| Formula | Symmetry | System | experimental value | Functional | Remark | Electron affinity [eV] |
|---|---|---|---|---|---|---|
| LiMgN | P42/mmc | (101) surface, 5.8 Å film | - | DFT (PBEsol) | - | 2.18 |
| ordered Sn₀.₅Ge₀.₅O₂ | Cmmm, #65 | (010) facet, 13.1 Å thick film | - | HSE06@PBE | - | 6.28 |
| ZrGeO4 | I41/a | (001) surface, 7.9 Å film | - | DFT (PBEsol) | - | 3.73 |
| Si₅C | Imm2, #44 | (100) facet, 3.5 Å thick film | - | DFT (PBE) | - | 4.32 |
| α-dibismuth tritelluride | - | freestanding sheet, 2-layer stack | Bi2Te3 (R-3m): electron affinity = 5.2 eV | DFT (PBEsol) | - | 4.57 |
| ordered K₀.₄Na₀.₆Cl | I4/mmm, #139 | (100) facet, 6.3 Å thick film | - | r2SCAN meta-GGA | - | 1.31 |
| wurtzite cadmium monosulfide | - | (101̄0) facet, 14.6 Å thick film | CdS (P63mc): electron affinity = 4.8 eV (single crystal, photoemission) | DFT (PBE) | - | 4.62 |
| MgSn₅O₆ | Pmm2, #25 | freestanding sheet, 2-layer stack | - | r2SCAN+rVV10 | doubtful | 3.73 |
| Cd2Zn3S3Te2 | R3m | (11-20) surface, 8.4 Å film | - | DFT (PBE) | - | 3.91 |
| magnesium metagermanate ilmenite | - | (101̄1) facet, 8.2 Å thick film | - | PBE0@PBE | - | 2.85 |
| B₂NP | R3m, #160 | (112̄0) facet, 7.2 Å thick film | - | DFT (PBEsol) | - | 4.93 |
| rhombohedral diindium trioxide | - | (0001) facet, 4.9 Å thick film | In2O3 (Ia-3): electron affinity = 4.5 eV | DFT (PBE) | - | 4.48 |
| GeSiO4 | P-421m | (100) surface, 8.7 Å film | - | DFT (PBE) | - | 5.58 |
| zinc-blende gallium monophosphide | - | (110) facet, 7.7 Å thick film | electron affinity = 3.74 eV ((110) face, photoemission ionisation energy less the band gap) | DFT (PBEsol) | - | 4.24 |
| Ga2AlP2As | P3m1 | (11-20) surface, 5.9 Å film | - | r2SCAN+D3(BJ)-ATM | - | 4.94 |
| rhombohedral germanium(II) selenide | - | freestanding sheet, 2-layer stack | GeSe (Pnma): electron affinity = 4.27 eV (ionisation energy less the band gap) | DFT-LDA | doubtful | 3.89 |